Calculated properties

When LaN (Fm-3m) is measured, a = 5.3 Å (NaCl type).
Task: estimate the LAK result for rock-salt LaN (Fm-3m).
Answer: lattice parameter along the a axis 5.355 Å

In the lab, Sc5Ge3 (P63/mcm) shows a = 7.94, c = 5.88 Å (hexagonal).
Task: estimate the LAK result for Sc5Ge3 (P63/mcm).
Answer: lattice parameter along the a axis 8.008 Å and lattice constant c 5.915 Å

In experiments on PbCsI3 (Pnma), a = 10.434, b = 4.79, c = 17.761 Å (293 K, diffraction, on the paper's own axes).
Q: What does revPBE+D3 give for δ-PbCsI3 (Pnma)?
A: The lattice parameter along the a axis is 10.517 Å, the cell length b is 4.768 Å and the lattice constant c is 17.926 Å.

In experiments on HfGeO4 (I41/a), a = 4.85, c = 10.5 Å (scheelite).
Q: What does optB88-vdW give for scheelite-type HfGeO4?
A: The lattice parameter along the a axis is 4.887 Å and the lattice constant c is 10.576 Å.

When Al2Co3Si3O12 (Ia-3d) is measured, a = 11.46 Å (diffraction).
Q: What does DFT (LDA) give for garnet-type Al2Co3Si3O12?
A: The lattice parameter along the a axis is 11.287 Å.

Experiment gives ZnCu2GeSe4 (I-4) a = 5.603, c = 11.045 Å (kesterite).
Task: estimate the DFT-r2SCAN result for kesterite-type ZnCu2GeSe4.
Answer: lattice parameter along the a axis 5.603 Å and lattice constant c 11.118 Å

In the lab, Mo3Fe2O8 (P63mc) shows a = 5.782, c = 10.07 Å (single crystal, 300 K, synchrotron single-crystal XRD).
Q: What does B3LYP give for kamiokite (Mo3Fe2O8)?
A: The lattice parameter along the a axis is 5.811 Å and the lattice constant c is 10.196 Å.

As measured, CaRbF3 (Pm-3m) has a = 4.452 Å.
Q: What does RPBE give for cubic CaRbF3?
A: The lattice parameter along the a axis is 4.610 Å.

Experiment gives ZrSi2 (Cmcm) a = 3.72, b = 14.76, c = 3.67 Å (diffraction, on the paper's own axes).
Task: estimate the DFT-HSE06 result for ZrSi2 (Cmcm).
Answer: lattice parameter along the a axis 3.688 Å, cell length b 14.743 Å and lattice constant c 3.652 Å

Experiment gives NiCO3 (R-3c) a = 4.598, c = 14.723 Å (calcite type, 299 K, X-ray diffraction).
Q: What does DFT-PBE give for calcite-type NiCO3?
A: The lattice parameter along the a axis is 4.637 Å and the lattice constant c is 14.887 Å.

Experimentally, MgTe (P63mc) has a = 4.54, c = 7.39 Å (wurtzite, 298 K).
Q: What does B3LYP give for wurtzite MgTe (P63mc)?
A: The lattice parameter along the a axis is 4.624 Å and the lattice constant c is 7.521 Å.

In experiments on SrSeO4 (P21/c), b = 7.34 Å (single crystal, single-crystal X-ray diffraction, on the paper's own axes).
Q: What does revPBE give for monazite-type SrSeO4?
A: The lattice parameter along the a axis is 7.047 Å, the cell length b is 7.591 Å, the lattice constant c is 8.882 Å and the β is 126.20 deg.